DFT results

## RbCdGeAs2 [P-1], -1.2% uniaxial strain along [100]
HSE06@PBE results
theoretical band gap: 1.2 eV

## MoSeTe [P21/m, No. 11], ε_biax = +0.8% in the (001) plane
PBE+D3(BJ) results
volume: 22 Å³ per atom

## InAs [P4/mmm, No. 123], using the InSb cell parameters
PBEsol+D3(BJ) results
remark: doubtful
mean Fermi velocity: 10.98 10⁵ m/s

## TmSb [Fm-3m, No. 225]
DFT (LDA) results
mean Fermi velocity: 0.815 10⁵ m/s
spin polarisation near the Fermi level: -89.31 %
largest spin moment on one atom: 1.539 μB

## CoPtCuNi [P4mm], on the lattice of CoPtPdNi
DFT (PBEsol) results
density of states within about 0.2 eV of the Fermi level: 1.102 states/eV per atom
mean Fermi velocity: 2.824 10⁵ m/s
spin polarisation near the Fermi level: -58.94 %
largest spin moment on one atom: 1.849 μB

## ZnMgNF [P-6m2, No. 187]
DFT (PBEsol) results
lattice constant a: 3.510 Å
lattice constant c: 4.460 Å
density: 4.282 g/cm³
mean distance to the nearest neighbour: 2.027 Å

## VMn3As3 [C2/m, No. 12]
DFT (PBE) results
volume: 15 Å³ per atom

## TcOsO6 [P4/mmm, No. 123]
DFT (PBEsol) results
density: 6.138 g/cm³
lattice constant a: 5.279 Å
lattice constant c: 3.729 Å
mean distance from the Os site to its 6 nearest neighbours: 1.873 Å

## In2AgRbBr8 [P-1, No. 2], external pressure of 1 GPa
DFT (PBEsol) results
volume: 29 Å³ per atom

## Zn2MgTe3 [P3m1, No. 156]
DFT (PBEsol) results
mean electron effective mass: 0.11 electron masses

## wurtzite GaAs [P63mc]
GFN1-xTB (tight binding) results
volume: 24 Å³ per atom
lab value: GaAs (F-43m): volume = 22.59 Å³/atom (diffraction)

## GeSiO4 [Cmmm], +3% uniaxial strain along [010]
PET-OMat-S (machine-learned potential) results
energy relative to the unstrained cell: 9.600 meV/atom
uniaxial stress, positive in tension: 11.09 GPa

## 3R-GaSe, ε_biax = +2% in the (0001) plane
PBE+D3(BJ) results
mean electron effective mass: 0.07 electron masses
lab value: unstrained GaSe (hexagonal, P63/mmc): electron mass = 1.6 m_e (along c)

## Cd2SSe, sheet
DFT (PBEsol) results
theoretical smallest direct gap: 0.520 eV

## Al2TlCAs [P4mm, No. 99], ε_biax = +1% in the (001) plane
revTPSS results
energy relative to the unstrained cell: 1.512 meV/atom
mean in-plane stress, positive in tension: 1.199 GPa

## spinel CdLu2S4
DFT (PBE) results
volume: 25 Å³ per atom
lab value: volume = 23.41 Å³/atom (diffraction)

## ZrCu [Cm, No. 8], ε_biax = -1% in the (100) plane
EAM (force field) results
remark: doubtful: it relaxed to a cell whose proportions differ from the given one's by over 8%
volume: 18 Å³ per atom

## Au3AgO2 [R-3m, No. 166], (0001)-plane biaxial strain: +1.5%, cell clamped out of plane
revPBE results
mean electron effective mass: 0.97 electron masses

## Ga5AlP4As2 [P3m1]
PET-OMat-S (machine-learned potential) results
bulk modulus: 63 GPa

## CSi2O6 [C2]
DFT (PBEsol) results
volume: 10 Å³ per atom

## InAgSi2O6 [I-42m]
MACE-MPA-0 (machine-learned potential) results
lowest optical phonon at the zone centre (negative if imaginary): -180.2 cm⁻¹

## As, two-dimensional crystal
DFT (PBEsol) results
theoretical smallest direct gap: 0.341 eV

## MoSi2C3 [P3m1, No. 156]
DFT (PBEsol) results
volume: 11 Å³ per atom

## Pb2SiGe3 [P3m1, No. 156]
SevenNet-l3i5 (machine-learned potential) results
formation energy: 0.2 eV per atom